According to PBE, RbCsFCl (#99) (remark: doubtful) has a direction-averaged hole mass m_h (harmonic mean) of 4.411 m_0.
According to PBE, BiPb2 (#194) has a calculated band-gap energy of 0.0 eV.
At the PBEsol level, MnTiSi2 (#4) shows a formation energy from the elements of -0.5 eV per atom.
According to Tersoff (force field), 6H-SiC (started as P63mc (form 2)) has a total energy with respect to the R3m structure of 0.00 meV/atom.
According to PBE, WV3C4 (#221) has a density of states within about 0.2 eV of the Fermi energy of 0.562 states/eV per atom.
At the rev-vdW-DF2 level, MoTiZr2S8 (#10) (+2% uniaxial strain along [100], other dimensions held) shows a density of states within about 0.4 eV of the Fermi energy of 0.413 states/eV per atom, a strain-induced change in total energy of 3.301 meV/atom and a uniaxial stress (tension positive) of 2.740 GPa.
According to PBEsol, MnFe2O4 (F-43m) has a net spin moment of 1.1 μB/atom. In the lab, MnFe2O4 (spinel, Fd-3m) shows a saturation moment per atom of 0.714 μB.
According to LAK, Ag4PdNiSn2 (Pm) has a volume per atom of 19 Å^3/atom.
According to r²SCAN, HfWC2 (R-3m) has a density of states within about 0.2 eV of the Fermi energy of 0.265 states/eV per atom and a ⟨v_F⟩ of 6.345 10⁵ m/s.
At the PBE level, a freestanding sheet of VSSe (remark: doubtful) shows an ionization potential of 5.8 eV.
According to PBE+D3(BJ), 1T-PtSe2 (#164) (+2.25% shear strain between [1-100] and [0001]) has a lowest q = 0 optical phonon frequency ν_opt (minus sign if imaginary) of 159.8 cm^-1.
At the GW (G0W0 from PBE) level, GeSi5 (#156) (+2.25% biaxial strain in the (0001) plane) shows a calculated minimum direct band gap of 1.413 eV.
At the PBE+D3(BJ) level, ZrTiS3Se (P3m1) shows a volume per atom of 21 Å^3/atom.
According to PET-MAD-S 1.6 (machine-learned potential), NiCoSi4 (#123) (-0.75% uniaxial strain along [001]) has a volume per atom of 13 Å^3/atom.
According to PBE+D3(BJ), GaInLa (#187) (-0.75% biaxial strain in the (10-10) plane) has a density of states within about 0.2 eV of the Fermi energy of 0.521 states/eV per atom and a ⟨v_F⟩ of 5.443 10⁵ m/s.
According to PBE, SnGeSi2O8 (#10) (remark: without LO-TO splitting) has a highest Γ-point phonon frequency of 862 cm^-1.
According to PET-MAD-S 1.6 (machine-learned potential), CuAu-I ordered GaInAs2 has a volume per atom of 26 Å^3/atom.
At the PBE level, GeSc2Se2Te2 (#44) (at 4 GPa) shows a maximum first-shell bond length around germanium of 3.038 angstrom and a ΔV/V of -6.689 %.
At the r2SCAN+D3(BJ) level, Zr2CaBaO6 (#65) shows a volume per atom of 14 Å^3/atom.
According to r²SCAN, AlTa3C2 MAX phase (-1.5% uniaxial strain along [0001]) has a volume per atom of 13 Å^3/atom. As measured, unstrained AlTa3C2 (P63/mmc) has a volume of 13.32 Å³/atom (293 K, diffraction).
According to PBEsol, Co2LaP2 (#139) (on the lattice of LaCo2B2) has a calculated band-gap energy of 0.0 eV.
According to PBE+SOC, WTi (#65) (-0.8% biaxial strain in the (010) plane) has a density of states within about 0.2 eV of the Fermi energy of 1.329 states/eV per atom and a ⟨v_F⟩ of 3.902 10⁵ m/s.
According to PBE+D3(BJ), PtSnS4 (#10) has a formation energy from the elements of -0.5 eV per atom.
At the PBEsol level, In3PAs2 (#186) shows a volumetric mass density of 5.327 g cm⁻³, an average nearest-neighbor distance of 2.592 angstrom, a unit-cell parameter a of 4.246 angstrom, a c lattice constant of 20.97 angstrom and a ⟨d⟩ from the In site to its 4 NNs of 2.608 angstrom.
At the PBE+U level, FeK2F5 (#12) shows a volume per atom of 16 Å^3/atom. In the lab, FeK2F5 (C2/m) shows a volume of 15.10 Å³/atom (296 K, diffraction).
According to MACE-MPA-0 (machine-learned potential), Cu3CdS2Se2 (#156) (at 8 GPa) has a bulk modulus of 97 GPa.
At the PBE level, WTiTe8 (#89) (remark: without LO-TO splitting) shows a highest Γ-point phonon frequency of 226 cm^-1.
According to r²SCAN, Zn3As2 (Pn-3m) (on the lattice of Zn3P2) has an average nearest-neighbor distance of 2.445 angstrom and a ⟨d⟩ from the As site to its 6 NNs of 2.445 angstrom.
According to LDA, ReSSe (#187) (remark: doubtful: it includes the strain energy of another functional's geometry) has a formation energy from the elements of -0.3 eV per atom.
According to PET-OMAD-S (machine-learned potential), WMo2C3 (P-6m2) (at 6 GPa) has a lowest q = 0 optical phonon frequency ν_opt (minus sign if imaginary) of 159.2 cm^-1.
According to r²SCAN, B1 InN has a calculated band-gap energy of 0.4 eV. Measurements on InN (wurtzite, P63mc) find a band gap of 0.69 eV (0 K).
According to PBEsol, Ru2CeSi2 (#139) has a volume per atom of 17 Å^3/atom. In the lab, Ru2CeSi2 (I4/mmm) shows a volume of 17.15 Å³/atom (diffraction).